DFT results

monoclinic AlNi$_{2}$NaO$_{6}$ (space group P2/m) / r2SCAN+U+rVV10 / volume 11 Å³/atom
HfZrSe4 (space group P-3m1) / r2SCAN+rVV10 / volume 25 Å³/atom
tetragonal Ag$_{2}$Pt$_{2}$Ni (space group I4/mmm) / r2SCAN / volume 15 Å³/atom
cubic GaFeRh$_{2}$ (space group Fm-3m) / r2SCAN / volume 13 Å³/atom
trigonal Al$_{7}$ScP$_{8}$ (space group P3m1) / r2SCAN / volume 21 Å³/atom
hexagonal Re$_{4}$V$_{3}$N$_{6}$ (space group P-6m2) / PBEsol / volume 10 Å³/atom
suanite (dimagnesium diborate) / r2SCAN / volume 10 Å³/atom; vs experimental value: volume = 9.51 Å³/atom (diffraction)
trigonal Ga$_{2}$Li$_{8}$As$_{2}$S$_{3}$ (space group P-3m1) / r2SCAN / volume 17 Å³/atom
monoclinic RbSiF$_{5}$ (space group P2$_{1}$/c) / r2SCAN+rVV10 / volume 14 Å³/atom
Ni3Pt5 (space group P-1) / r2SCAN / volume 14 Å³/atom
anatase (titania) / HSE06 / volume 11 Å³/atom; vs experimental value: volume = 11.36 Å³/atom (diffraction)
monoclinic CoLa$_{2}$LiO$_{6}$ (space group P2$_{1}$/c) / r2SCAN / volume 11 Å³/atom
hexagonal Zr$_{3}$Si$_{2}$ (space group P6$_{3}$mc), ISPIN = 1 / r2SCAN / volume 19 Å³/atom
orthorhombic AlRu$_{6}$Ti$_{3}$Si$_{2}$ (space group Fddd) / r2SCAN / volume 13 Å³/atom
monoclinic Sc$_{3}$La$_{2}$O$_{7}$ (space group C2/m) / r2SCAN / volume 13 Å³/atom
tetragonal Zr$_{2}$CN (space group P4/mmm) / r2SCAN / volume 13 Å³/atom
BiAuO2 (space group P21/m) / r2SCAN / volume 18 Å³/atom
triclinic K$_{2}$Mo$_{2}$O$_{7}$ (dipotassium dimolybdate) (space group P-1) / PBEsol / volume 16 Å³/atom; vs experimental value: volume = 15.79 Å³/atom (diffraction)
rhombohedral HfPbS$_{3}$ (space group R3c) / r2SCAN / volume 24 Å³/atom; vs experimental value: HfPbS3 (Pnma): volume = 23.40 Å³/atom (diffraction)
monoclinic Rh$_{3}$CsO$_{6}$ (space group Cm) / r2SCAN / volume 17 Å³/atom
triclinic Ta$_{4}$Mg$_{5}$O$_{15}$ (space group P1) / r2SCAN / volume 11 Å³/atom
hexagonal ZnLi$_{2}$C$_{6}$As (space group P-6m2) / r2SCAN / volume 12 Å³/atom
FeTiO3 (space group P-1) / r2SCAN+U / volume 11 Å³/atom; vs experimental value: FeTiO3 (R-3): volume = 10.53 Å³/atom (diffraction)
hexagonal CuLi$_{2}$Ge (space group P6$_{3}$/mmc) / rev-vdW-DF2 / volume 15 Å³/atom
CsAgPt3Se4 (space group P6/mmm) / r2SCAN+rVV10 / volume 26 Å³/atom
La23GdO31Cl8F (space group Cm) / r2SCAN / volume 20 Å³/atom
monoclinic TiHfLi$_{4}$O$_{6}$ (space group C2) / r2SCAN+U / volume 10 Å³/atom
ζ-vanadia / r2SCAN / volume 12 Å³/atom; vs experimental value: V2O5 (Pmmn): volume = 12.80 Å³/atom (292 K, diffraction)
orthorhombic CoScSi (space group Pnma) / r2SCAN / volume 15 Å³/atom
Cd2Sn2TeI6 (space group P-3m1) / r2SCAN+rVV10 / volume 36 Å³/atom
triclinic ReCu$_{2}$O$_{5}$ (space group P-1) / r2SCAN / volume 13 Å³/atom
ZrIr (space group Cmcm) / r2SCAN / volume 18 Å³/atom; vs experimental value: ZrIr (Pm-3m): volume = 18.26 Å³/atom (diffraction)